Computed values

Q: What does optB88-vdW give for tetragonal CaPdZnGa2 [I-4m2]?
A: The electronic DOS in a window of about ±0.2 eV centered on the Fermi energy is 0.468 states/eV per atom.

Q: What does WC give for magnesite (magnesium carbonate) (+1.5% biaxial strain in the (0001) plane, other dimensions held)?
A: The harmonic mean of the directional hole effective masses is 3.098 mₑ, the elastic strain energy is 4.192 meV/atom and the mean biaxial stress (tension positive) is 4.574 GPa.

Task: estimate the PBEsol result for Ga4Al4P3As5 [Cm].
Answer: cell volume per atom 21.8 Å3/atom

Q: What does r2SCAN give for orthorhombic CaCdSn2O6 [Imm2] (on the lattice of CaMgSn2O6)?
A: The static dielectric constant κ is 26.2.

Q: What does LDA give for NiAs-type magnesium selenide [P63/mmc]?
A: The cell volume per atom is 19.7 Å3/atom.

Q: What does r2SCAN give for rhombohedral LaAuO2 [R-3m] (+0.5% biaxial strain in the (0001) plane) (remark: without LO-TO splitting)?
A: The ω_max(Γ) is 637 cm^-1.

Q: What does PBEsol give for tetragonal HfTi3Cu2 [P4mm]?
A: The calculated band gap is 0.00 eV.

Task: estimate the SCAN+rVV10 result for Ga7P2As2Sb3 [I-4m2].
Answer: cell volume per atom 24.2 Å3/atom

Q: What does r2SCAN+rVV10 give for tetragonal NiAg2In [I4/mmm]?
A: The cell volume per atom is 16.1 Å3/atom.

Task: estimate the optPBE-vdW result for PbAg2SiS3Se [P1].
Answer: harmonic mean of the directional hole effective masses 0.585 mₑ

Q: What does SevenNet-l3i5 (machine-learned potential) give for CdHe2SnF6 [Fm-3m]?
A: The wavenumber of the lowest-lying optical phonon at the Brillouin zone centre (negative if imaginary) is -160.6 cm^-1.

Task: estimate the MN15 result for RbAgTe [P63/mmc].
Answer: calculated band gap 2.25 eV

Task: estimate the DD-r2SCANH result for r-boron monosulfide [R-3m].
Answer: calculated direct band gap 4.482 eV

Q: What does r2SCAN give for Ca2Ga3 [Immm] (on the lattice of Ca2Al3)?
A: The average nearest-neighbor distance is 2.887 Å and the mean first-shell distance at the Ga site is 2.676 Å.

Task: estimate the HSE06 result for hexagonal strontium digallide [P6/mmm] (on the lattice of LaGa2).
Answer: calculated band gap 0.00 eV

Task: estimate the LDA result for CaCoAgGe2 [F222].
Answer: electronic DOS in a window of about ±0.4 eV centered on the Fermi energy 0.746 states/eV per atom, degree of spin polarisation around EF -17.97 % and maximum site-projected spin moment 0.623 μB

Experimentally, Bi4Se3 (R-3m) has a volume of 30.08 Å³/atom (diffraction).
Q: What does rVV10 give for laitakarite (Bi4Se3)?
A: The cell volume per atom is 31.9 Å3/atom.

Task: estimate the PBEsol result for trigonal LiScSe2 [P-3m1].
Answer: harmonic mean of the directional hole effective masses 0.348 mₑ, G_VRH 34.52 GPa, isotropic Young's modulus in the Voigt–Reuss–Hill (VRH) scheme 83.87 GPa, elastic constant C11 112.2 GPa and elastic constant C12 34.01 GPa

Task: estimate the r2SCAN result for tetragonal Nb3CoMo4 [P4/mmm].
Answer: electronic DOS in a window of about ±0.2 eV centered on the Fermi energy 0.588 states/eV per atom, degree of spin polarisation around EF 13.14 % and maximum site-projected spin moment 1.831 μB

Q: What does r2SCAN+D3(BJ)-ATM give for tetragonal SrAgSCl [P4/nmm] (-2.4% uniaxial strain along [001])?
A: The static dielectric constant κ is 22.2.

Q: What does r2SCAN give for YTiSi [P4/nmm]?
A: The heat of formation is -0.73 eV per atom.

Q: What does PBE0 give for rhombohedral InGaS2 [R3m] (-1% biaxial strain in the (0001) plane)?
A: The calculated band gap is 2.85 eV.

Task: estimate the rVV10 result for monoclinic PbZnBr2I2 [C2/m].
Answer: wavenumber of the lowest-lying optical phonon at the Brillouin zone centre (negative if imaginary) 35.35 cm^-1

Task: estimate the HSE06 result for cubic CaTiZnGa [F-43m].
Answer: electronic DOS in a window of about ±0.2 eV centered on the Fermi energy 0.508 states/eV per atom, degree of spin polarisation around EF 32.86 % and maximum site-projected spin moment 1.425 μB

As measured, Si0.5Ge0.5 (alloy, amorphous) has an optical gap of 1.43 eV (film, hydrogenated a-Si,Ge:H, about 50 at.% Ge, magnetron sputtered, Tauc plot).
Q: What does TASK give for zinc-blende SiGe [F-43m] (+2.4% shear strain between [001] and [110])?
A: The calculated band gap is 0.97 eV.

Q: What does rVV10 give for monoclinic AgAuBr4 [C2/c] (remark: doubtful: the gap is so narrow that the bands may be crossed or inverted)?
A: The calculated band gap is 0.12 eV.

Q: What does LAK give for D022 VNi3 (+1.6% uniaxial strain along [001], other dimensions held)?
A: The electronic DOS in a window of about ±0.2 eV centered on the Fermi energy is 0.619 states/eV per atom and the avg. Fermi velocity vF is 2.926 10⁵ m/s.

Task: estimate the r2SCAN result for triclinic CuGeF6 [P-1].
Answer: magnetization M 0.12 μ_B/atom

Q: What does HSE06 give for cubic vanadium disilicide [Fm-3m] (remark: doubtful: it includes the strain energy of another functional's geometry)?
A: The E − E(P6422) is 804.0 meV/atom.

Q: What does PBEsol give for cubic CdSrMgMoO6 [F-43m]?
A: The heat of formation is -2.15 eV per atom.

Q: What does HSE06 give for trigonal Ba3SrNb2O9 [P-3m1] (-1.5% biaxial strain in the (10-10) plane)?
A: The wavenumber of the lowest-lying optical phonon at the Brillouin zone centre (negative if imaginary) is -100.2 cm^-1.

Q: What does PET-OMat-S (machine-learned potential) give for tetragonal In3Al2P5 [I-4m2]?
A: The bulk elastic modulus is 68 GPa.